Calculated properties

Task: estimate the GGA-PBEsol result for Cr2Ta2C3 (space group C2/m) (remark: without LO-TO splitting).
Answer: highest optical phonon frequency at Γ 780 1/cm

Q: What does PET-OMAD-S+D3(BJ) (machine-learned potential) give for hexagonal OsO₂F₄ (space group P6₁) ((0001) biaxial strain, ε = +1.5%) (remark: without LO-TO splitting)?
A: The highest optical phonon frequency at Γ is 1006 1/cm.

Task: estimate the r²SCAN result for L10 FeNi (space group P4/mmm) (under 2 GPa pressure) (remark: without LO-TO splitting).
Answer: highest optical phonon frequency at Γ 311 1/cm

Q: What does GGA-PBEsol give for trigonal Mg₆Ir₂Ag (space group P3̄m1) (remark: without LO-TO splitting)?
A: The highest optical phonon frequency at Γ is 332 1/cm.

Q: What does r2SCAN+D3(BJ) give for PbH3BrClF (space group Pnma) (at 2 GPa) (remark: without LO-TO splitting)?
A: The highest optical phonon frequency at Γ is 1959 1/cm.

Task: estimate the PET-OMat-S (machine-learned potential) result for monoclinic Ti₇MnB₈ (space group Cm) (remark: without LO-TO splitting).
Answer: highest optical phonon frequency at Γ 806 1/cm

Task: estimate the PET-MAD-S 1.6 (machine-learned potential) result for antiperovskite Lu3AlC (space group Pm-3m) (remark: without LO-TO splitting).
Answer: highest optical phonon frequency at Γ 438 1/cm

Q: What does HSE06+D3 give for tetragonal XeF₂ (space group I4/mmm) (under 2 GPa pressure) (remark: without LO-TO splitting)?
A: The highest optical phonon frequency at Γ is 525 1/cm.

Q: What does BEEF-vdW give for cubic ScAgLiAl (space group F4̄3m) (remark: without LO-TO splitting)?
A: The highest optical phonon frequency at Γ is 388 1/cm.

Q: What does MACE-MPA-0 (machine-learned potential) give for rhombohedral Re₃TiS₄Te₄ (space group R3m) (remark: without LO-TO splitting)?
A: The highest optical phonon frequency at Γ is 394 1/cm.

Task: estimate the PET-OMat-S+D3(BJ) (machine-learned potential) result for Cd3Hg3SSe5 (space group P3m1) (remark: without LO-TO splitting).
Answer: highest optical phonon frequency at Γ 262 1/cm

Task: estimate the GGA-PBEsol result for BeO (space group P42/mnm) (remark: without LO-TO splitting).
Answer: highest optical phonon frequency at Γ 967 1/cm
As measured, BeO (bromellite, P63mc) has a highest zone-centre phonon of 1097 cm⁻¹ (Raman).

Q: What does r²SCAN give for tetragonal HfCr₄Ga₃ (space group P4/mmm) (remark: without LO-TO splitting)?
A: The highest optical phonon frequency at Γ is 247 1/cm.

Q: What does GGA-PBEsol give for tetragonal Cd₅OTe₄ (space group I4̄m2) (remark: without LO-TO splitting)?
A: The highest optical phonon frequency at Γ is 290 1/cm.

Task: estimate the SevenNet-0 (machine-learned potential) result for hexagonal Fe₂GaC (space group P6₃/mmc) (remark: not the ground state; without LO-TO splitting).
Answer: highest optical phonon frequency at Γ 517 1/cm

Task: estimate the GGA-PBEsol result for Na2O8IBr (space group I-4m2) (remark: without LO-TO splitting).
Answer: highest optical phonon frequency at Γ 870 1/cm

Q: What does PET-OMat-S (machine-learned potential) give for cubic MgGa₃ (space group Pm3̄m) (remark: without LO-TO splitting)?
A: The highest optical phonon frequency at Γ is 205 1/cm.

Task: estimate the PET-MAD-S 1.6 (machine-learned potential) result for RuTi4Al5 (space group P4/mmm) (remark: without LO-TO splitting).
Answer: highest optical phonon frequency at Γ 340 1/cm

Task: estimate the MACE-MPA-0 (machine-learned potential) result for hexagonal Hf₂ScN (space group P6₃/mmc) (remark: without LO-TO splitting).
Answer: highest optical phonon frequency at Γ 431 1/cm

Task: estimate the GGA-PBEsol result for tetragonal Os₄Au₅ (space group I4/mmm) (remark: without LO-TO splitting).
Answer: highest optical phonon frequency at Γ 235 1/cm

Q: What does PET-OMat-S (machine-learned potential) give for orthorhombic Hf₂V₂CN₃ (space group Cmmm) (remark: without LO-TO splitting)?
A: The highest optical phonon frequency at Γ is 720 1/cm.

Task: estimate the HSE result for NaNbO3 (space group Pm-3m) (at 2 GPa) (remark: without LO-TO splitting).
Answer: highest optical phonon frequency at Γ 549 1/cm

Q: What does MACE-MPA-0+D3(BJ) (machine-learned potential) give for monoclinic MgSnN₂O₈ (space group C2/m) (remark: without LO-TO splitting)?
A: The highest optical phonon frequency at Γ is 1194 1/cm.

Q: What does r²SCAN give for tetragonal Rb₂CaSnTe₄ (space group I4̄2m) (remark: without LO-TO splitting)?
A: The highest optical phonon frequency at Γ is 200 1/cm.

Q: What does WC give for orthorhombic TaNb₂VN₄ (space group Pmm2) (remark: without LO-TO splitting)?
A: The highest optical phonon frequency at Γ is 656 1/cm.

Task: estimate the PET-OMat-S (machine-learned potential) result for tetragonal Zr₂FeGaC (space group P4/mmm) (remark: not the ground state; without LO-TO splitting).
Answer: highest optical phonon frequency at Γ 685 1/cm

Q: What does rVV10 give for triclinic C₅₂H₄₆O₄ (space group P1̄) (under 3 GPa pressure) (remark: without LO-TO splitting)?
A: The highest optical phonon frequency at Γ is 3205 1/cm.

Q: What does SevenNet-l3i5 (machine-learned potential) give for Cu2MoO4 (space group Fd-3m) (remark: without LO-TO splitting)?
A: The highest optical phonon frequency at Γ is 756 1/cm.

Task: estimate the rVV10 result for NbZr2Te3SSe2 (space group Cm) (remark: without LO-TO splitting).
Answer: highest optical phonon frequency at Γ 297 1/cm

Task: estimate the GGA-PBEsol result for anatase TiO2 (space group I41/amd) (remark: without LO-TO splitting).
Answer: highest optical phonon frequency at Γ 622 1/cm
Experiment gives TiO2 (I41/amd) a highest zone-centre phonon of 639 cm⁻¹ (anatase, powder, Raman).

Task: estimate the rVV10 result for triclinic C₃H₆N₈O₆ (space group P1̄) (under 1 GPa pressure) (remark: without LO-TO splitting).
Answer: highest optical phonon frequency at Γ 3492 1/cm

Q: What does PET-OMat-S (machine-learned potential) give for tetragonal Mn₂Ir₄TlAl (space group P4/mmm) (remark: not the ground state; without LO-TO splitting)?
A: The highest optical phonon frequency at Γ is 336 1/cm.